DFT results

compound & symmetry & functional & volume [Å³/atom] & observed \\
\hline
Ba$_{4}$F$_{4}$FeGa$_{2}$S$_{6}$ & Pnma, No. 62 & DFT (r2SCAN) & 21.5 & volume 21.54 Å³/atom (293 K, diffraction) \\
ScCuSn & P63mc & DFT (r2SCAN) & 19.1 & - \\
Ba$_{2}$LaO$_{6}$Os & Fm-3m, No. 225 & DFT (r2SCAN) & 15.9 & - \\
Ag$_{2}$Se$_{4}$SnY & P2/m, No. 10 & DFT (r2SCAN) & 23.7 & - \\
Br$_{5}$Cs$_{2}$ITc & I4mm, No. 107 & r2SCAN+rVV10 & 34.9 & - \\
CrMnRh2 & Cmmm & DFT (r2SCAN) & 13.6 & - \\
C$_{4}$H$_{4}$O$_{6}$Pb & P2$_{1}$2$_{1}$2$_{1}$, No. 19 & r2SCAN+rVV10 & 9.5 & volume 9.85 Å³/atom (295 K, diffraction) \\
CsRb$_2$MoF$_6$ & P2$_1$/c & r2SCAN+U & 20.8 & - \\
AcHOsSi & P4/nmm, No. 129 & DFT (r2SCAN) & 18.5 & - \\
AsP$_{3}$S$_{2}$Sc$_{6}$ & C2/m, No. 12 & DFT (r2SCAN) & 18.7 & - \\
Be$_{2}$F$_{5}$Rb & C2, No. 5 & DFT (r2SCAN) & 14.0 & Be2F5Rb (P1): volume 14.31 Å³/atom (diffraction) \\
AgPt$_{12}$Sn$_{3}$ & P4/mmm, No. 123 & DFT (r2SCAN) & 16.1 & - \\
CLaMn & P-1, No. 2 & DFT (r2SCAN) & 18.1 & - \\
Ag$_{3}$Zn$_{2}$ & I4/mmm, No. 139 & DFT (r2SCAN) & 15.9 & - \\
FrMn$_{2}$O$_{4}$ & P-1, No. 2 & r2SCAN+U & 16.0 & - \\
PbCrOsO6 & P312 & DFT (r2SCAN) & 13.2 & - \\